ScIn(PO4)2 [I-4m2, tetragonal] by r²SCAN → volume 11 Å³/atom
Sr4Zr3(CN2)10 [P2221, orthorhombic] by r²SCAN → volume 16 Å³/atom
TaNS2F6 [R-3] by HSE → volume 20 Å³/atom
Ti2Ta3 [R-3m, rhombohedral] by r²SCAN+rVV10 → volume 18 Å³/atom
NbTe [P-6m2, hexagonal] by r²SCAN+rVV10 → volume 21 Å³/atom
RhAsS [Pmn21, orthorhombic] by r²SCAN → volume 17 Å³/atom
Cs2K2BeP2 [R-3m, rhombohedral] by r²SCAN+rVV10 → volume 36 Å³/atom
BaAl2Si2O8 [R-3, rhombohedral] by r²SCAN → volume 12 Å³/atom [measured: BaAl2Si2O8 (P21/c): volume 14.35 Å³/atom (diffraction)]
KOCN [Amm2, orthorhombic] by r²SCAN → volume 20 Å³/atom
LiCl [Pnma] by r²SCAN → volume 21 Å³/atom [measured: LiCl (Fm-3m): volume 17.00 Å³/atom (diffraction)]
YCo2Al2C [P4/mmm] by r²SCAN → volume 14 Å³/atom
CdZn [R-3m, rhombohedral] by GGA-PBEsol → volume 18 Å³/atom